Simulation summary

Ta3Ge2C2 (space group P-3m1) by r2SCAN => average volume per atom 14.2 A^3/atom
LiZn2BO4 (space group Pmn21) by r2SCAN => computed energy band gap 3.51 eV
Zn2BeS3 (space group Cmc21) by r2SCAN => shear modulus 42 GPa, modulus of elasticity in tension 107 GPa
Pa2SnO6 (space group I4/mmm) by r2SCAN => average volume per atom 13.7 A^3/atom
GdBi4CrGe6Te15 (space group P3) by r²SCAN+rVV10 => heat of formation -0.27 eV per atom
Si15C12N4 (space group I-43m) by r2SCAN => mass density 3.21 g/cm^3, energy relative to competing phases 47 meV atom⁻¹, cohesive energy Ec 6.30 eV per atom
LuCuZn2O4 (space group P-3m1) by r2SCAN => B0 140 GPa
Ca2MgTeO6 (space group P21/c), (10-1)-oriented surface by r2SCAN => surface energy σ 1.43 J/m^2
BeZnSi2As4 (space group I-4) by HSE06 => computed minimum vertical gap between the valence and conduction bands 1.76 eV, computed Eg (with SOC) 1.65 eV
Na3YI2Br4 (space group P21/c), (011)-oriented surface by r2SCAN => surface energy σ 0.16 J/m^2
La16AgBiIn14O48 (space group P-1) by r²SCANh => average volume per atom 14.1 A^3/atom
Rb12Zn17GeS24 (space group C2), Li_Zn by the study of a defect (r²SCAN, against HSE06's band edges, with one trapped carrier's self-interaction removed) => impurity formation energy for a Fermi level at the center of the band gap -0.52 eV
NaZn3InTe5 (space group P213) by HSE06 => computed minimum vertical gap between the valence and conduction bands 1.76 eV
MgAu2HfO4 (space group Pbcm), N_O by the study of a defect (r²SCAN, against HSE06's band edges) => E_form (mid-gap Fermi level, growth conditions favoring the defect) 3.82 eV
Pt4SnSb3 (space group P63/mmc) by r2SCAN => average volume per atom 20.7 A^3/atom
rock-salt YSb (space group Fm-3m) by r²SCAN+rVV10 => heat of formation -1.41 eV per atom [experiment: formation enthalpy -249.3 kJ/mol (powder, high-temperature direct synthesis calorimetry)]
ThNi2Ir3 (space group P6/mmm), (11-20)-oriented surface, ISPIN = 1 by r2SCAN => surface energy σ 2.48 J/m^2
LaCu2In (space group Fm-3m) by r2SCAN => average volume per atom 20.1 A^3/atom [experiment: volume 20.14 Å³/atom (diffraction)]
Ba8LaZn3Ta6O27 (space group P-31m) by r2SCAN => mass density 7.98 g/cm^3, energy relative to competing phases 39 meV atom⁻¹, cohesive energy Ec 6.41 eV per atom, D(EF) 0.23 per eV per atom
Fe4CoP4 (space group Cm) by r2SCAN => shear modulus 75 GPa, modulus of elasticity in tension 188 GPa
antiperovskite Sr3GeO (space group Pnma), (100)-oriented surface by r²SCAN+rVV10 => VBM depth below vacuum 1.95 eV
Ti2TaC2Bi (space group P63/mmc) by r2SCAN => heat of formation -0.68 eV per atom
TiNb3S6 (space group Pmma), (100)-oriented surface, slab: large by r2SCAN => ΔE_H* (r2SCAN) -0.42 eV
wurtzite-derived CdGeN2 by G0W0 with spin-orbit coupling => computed energy band gap 2.28 eV